Task: estimate the DFT-PBEsol result for CuGaBr4 [#82].
Answer: second-order elastic constant C33 21.25 GPa, second-order elastic constant C44 10.79 GPa, Poisson's ratio (Voigt–Reuss–Hill average) 0.197, longitudinal sound speed in the polycrystalline material 2.006 km/s, transverse wave speed cT in a polycrystalline solid 1.232 km/s and θD from elastic constants 131.6 K

Task: estimate the AM05 result for AuCu [#221] (ε_biax = -2.4% in the (001) plane) (remark: doubtful: the k-mesh, or the interpolation on it, may be too coarse).
Answer: energy relative to the unstrained structure -1.944 meV/atom

Task: estimate the DFT-HSE06 result for Ga3Al2P4Sb [#160].
Answer: calculated smallest direct gap 0.802 eV

Q: What does PET-OMAD-S (machine-learned potential) give for ZnTe [#194]?
A: The average volume per atom is 27.6 Å^3/atom.
Measurements on ZnTe (F-43m) find a volume of 28.22 Å³/atom (diffraction).

Q: What does GW (G0W0 from HSE06) give for Sn3Zr2SSe9 [#156]?
A: The calculated smallest direct gap is 1.545 eV.

Q: What does WC give for ScPdSn [#189] (uniaxially strained by -1% along [0001])?
A: The calculated bandgap is 0.00 eV.

Task: estimate the DFT-PBEsol result for Hf3NbC2Si2 [#156] (uniaxially strained by +4.5% along [1-100]).
Answer: average volume per atom 15.1 Å^3/atom

Task: estimate the DFT-PBEsol result for Cu3ClI2 [#44].
Answer: formation energy per atom -0.31 eV atom⁻¹

Q: What does PBEsol+DMFT give for HfCo2P2 [#164]?
A: The calculated bandgap is 0.00 eV.

Q: What does DFT-PBEsol give for CaReF6 [#148] (remark: doubtful)?
A: The unit-cell edge length a is 5.720 Å.

Q: What does DFT-PBEsol give for LiIrNiGa [#216]?
A: The incompressibility is 174 GPa.

Q: What does SevenNet-0 (machine-learned potential) give for LiLu2OsO6 [P21/c]?
A: The modulus of rigidity (Hill average) is 42.29 GPa, the E_VRH is 110.4 GPa, the Poisson's ratio (Voigt–Reuss–Hill average) is 0.305, the longitudinal sound speed in the polycrystalline material is 3.999 km/s, the transverse wave speed cT in a polycrystalline solid is 2.118 km/s and the θD from elastic constants is 313.8 K.

Q: What does mBEEF give for Y3NbO7 [Pnma] (remark: doubtful)?
A: The average electron effective mass is 1.98 m_e.

Q: What does vdW-DF-cx give for Mn4AuC2As [#187] (remark: doubtful)?
A: The density of states N(E) averaged over approximately EF ± 0.2 eV is 0.479 states/eV per atom.

Q: What does EAM (force field) give for NiCuAl2 [#44] (ε_biax = +3% in the (001) plane) (remark: doubtful: it relaxed to a cell whose proportions differ from the given one's by over 8%)?
A: The energy relative to the unstrained structure is 7.493 meV/atom and the average of the two in-plane principal stresses (tension taken as positive) is 2.805 GPa.

Task: estimate the DFT-HSE06 result for β-Lu2Si2O7 (at 1.5 gigapascals).
Answer: maximum first-shell Lu–neighbour separation r_max 2.270 Å and ΔV/V0 -0.948 %

Task: estimate the mTASK result for W2MoSe6 [#187] (at 2 gigapascals).
Answer: hole effective mass (harmonic mean over directions) 0.802 m_e

Task: estimate the PET-MAD-S 1.6 (machine-learned potential) result for TaNbN2 [#156].
Answer: incompressibility 241 GPa

Q: What does vdW-DF-cx give for Sr2FeTaO6 [#123] (ε_biax = +1% in the (001) plane)?
A: The average volume per atom is 12.5 Å^3/atom.
In experiments on unstrained Sr2FeTaO6 (P21/c), the volume is 12.57 Å³/atom (diffraction).

Q: What does DFT-HSE06 give for Sr2ZrIrO6 [#12]?
A: The formation energy per atom is -2.55 eV atom⁻¹.

Q: What does DFT (LDA) give for Pt2NiPdGe2 [P-4m2]?
A: The density of states N(E) averaged over approximately EF ± 0.2 eV is 0.182 states/eV per atom.

Task: estimate the DFT-PBEsol result for Sr2Sc2O5 [#123] (uniaxially strained by -2% along [100]).
Answer: energy relative to the unstrained structure 0.188 meV/atom and applied uniaxial stress (σ > 0 for tension) -0.239 GPa

Q: What does r2SCAN+D4 give for C2H4S2 [#33] (at 1.5 gigapascals)?
A: The average volume per atom is 12.2 Å^3/atom.

Q: What does PET-OMAD-S (machine-learned potential) give for Nb5Pd [#123] (remark: without LO-TO splitting)?
A: The highest-frequency Γ mode without LO–TO splitting is 214 cm⁻¹.